Simulation summary

Calculations on platinum diarsenide (PtAs2) (P-3m1, No. 164) with DFT-PBE yield a density of states within about 0.4 eV of the Fermi level of 0.429 states/eV per atom.
Calculations on monoclinic Nb6C5 (C2/m) with DFT-PBEsol yield a lattice constant a of 5.442 Å, a lattice constant b of 9.404 Å, a lattice constant c of 5.429 Å, a density of 7.836 g/cm³, a mean distance to the nearest neighbour of 2.132 Å and a β of the conventional cell of 109.6 °. Measurements on it find a = 5.447, b = 9.435, c = 5.447 Å (diffraction, on the paper's own axes).
With DFT-PBE, we obtain for Au3In (Pmmn, No. 59) a density of states within about 0.4 eV of the Fermi level of 0.309 states/eV per atom.
Calculations on an As_S center in MgSnSTe (R3m, No. 160) (1-in-13 replacement) with DFT (LDA) yield a lattice constant a of 4.054 Å, a lattice constant c of 20.26 Å, a mean distance from the doped site to its 3 nearest neighbours of 2.725 Å and a change in volume per atom of 0.015 %.
Calculations on a ZrTiSi2(1 0 0) slab (Pmn2_1, No. 31) (5.6 Å slab) with DFT-PBE yield a work function of 3.87 eV.
Calculations on Ge substituting for Ga in Be4ReGa (F-43m) (1 in 8) with DFT-PBEsol yield a lattice constant a of 6.170 Å, a mean distance from the doped site to its 16 nearest neighbours of 2.589 Å and a change in volume per atom of -0.038 %.
Calculations on the (11-20) surface of MoP (P-6m2) (4.9 Å film) with RPBE (remark: doubtful: it includes the strain energy of another functional's geometry) yield a surface energy of 2.07 J/m².
With DFT (LDA), we obtain for Ge3C (P-4m2) a volume of 16.1 Å³ per atom.
With DFT-PBE, we obtain for an antifluorite dimagnesium plumbide(1 1 0) slab (9.8 Å slab) (remark: doubtful) a density of states within about 0.2 eV of the Fermi level of 0.037 states/eV per atom.
With DFT-r2SCAN, we obtain for Pb4Te3Se (Pm-3m) a volume of 33.6 Å³ per atom.
With r²SCAN+SOC, we obtain for Y substituting for La in fcc La (Fm-3m) (1 in 27) (remark: doubtful: the cells may differ in a second way, such as a distortion that only some of them made, so their differences needn't come from the stated change) a density of states within about 0.4 eV of the Fermi level of 1.530 states/eV per atom.
With SevenNet-0 (machine-learned potential), we obtain for C substituting for N in HfZrN2 (P-6m2) (1 in 18) a substitution energy of 1.62 eV.
With DFT-PBEsol, we obtain for AgCrS2 (R3m) a calculated widest gap near the Fermi level of 0.576 eV and a calculated gap between filled and empty levels of 0.576 eV.
Calculations on an InAl2P3(11-20) slab (P3m1, No. 156) (6.0 Å slab) with MACE-MPA-0 (machine-learned potential) yield a surface energy of 0.70 J/m².
Calculations on Co4Cu7Si (P-43m, No. 215) with MACE-MPA-0 (machine-learned potential) yield a highest zone-centre vibration of the computed cell of 276.9 cm⁻¹ and an energy of mixing from CoSi2 and CoCu2 in the Fm-3m structure of -8.982 meV/atom.
With optB88-vdW, we obtain for a ZrSnS4(1 1 0) slab (Imma, No. 74) (5.1 Å slab) (remark: doubtful: it includes the strain energy of another functional's geometry) a surface energy of 0.49 J/m².